Calculated properties

Calculations on LaFeGa5 (P4/mmm, tetragonal) with DFT-PBEsol (remark: not the ground state; doubtful; without LO-TO splitting) yield a top zone-centre optical mode of 244 cm⁻¹.
With MS-PBEl, we obtain for Pt5AlGe (P4/mmm, tetragonal) an electronic DOS in a window of about ±0.2 eV centered on the Fermi energy of 0.430 states/eV per atom.
With MACE-MPA-0 (machine-learned potential), we obtain for CaBiAsO6 (P312, trigonal) a volume of 13.6 Å3/atom.
Calculations on InGa6Sb7 (R3m, rhombohedral) with PET-OMAD-S (machine-learned potential) yield an elastic constant C44 of 21.31 GPa, a VRH Poisson's ratio of 0.277, a Vickers hardness (empirical model) of 3.659 GPa, a longitudinal sound velocity v_l (polycrystalline) of 3.747 km/s, a v_t (polycrystal) of 2.081 km/s and a Debye temperature derived from elastic moduli of 223.6 K.
With DFT (LDA), we obtain for Nb6WPt (I4/mmm, tetragonal) (remark: doubtful: it includes the strain energy of another functional's geometry) a ΔE_f of -0.14 eV/atom.
Calculations on In2GaN3 (P-3m1, trigonal) (at 20 GPa) with DFT-PBEsol yield a volume of 10.6 Å3/atom.
With DFT-r2SCAN, we obtain for ZrPd2Hg (Fmmm, orthorhombic) a calculated band gap of 0.00 eV.
With MACE-MPA-0 (machine-learned potential), we obtain for LaAuOS (Cmme) (remark: without LO-TO splitting) a top zone-centre optical mode of 436 cm⁻¹.
With DFT-r2SCAN, we obtain for AgAlTe2 (I-42d) (remark: without LO-TO splitting) a top zone-centre optical mode of 313 cm⁻¹.
With revTPSS, we obtain for HfWGe2Si2 (P4mm) a volume of 15.2 Å3/atom.
Calculations on TaVCu6Zn4 (I4/mmm) with r²SCAN+SOC yield a volume of 12.8 Å3/atom.
Experiment gives unstrained SnS2 (P-3m1) a highest zone-centre phonon of 339 cm⁻¹ (single crystal, room-temperature far-infrared reflectivity). Calculations on SnS2 (R-3m, rhombohedral) (+0.8% (0001) biaxial strain) with PET-MAD-S 1.6+D3(BJ) (machine-learned potential) (remark: without LO-TO splitting) yield a top zone-centre optical mode of 365 cm⁻¹.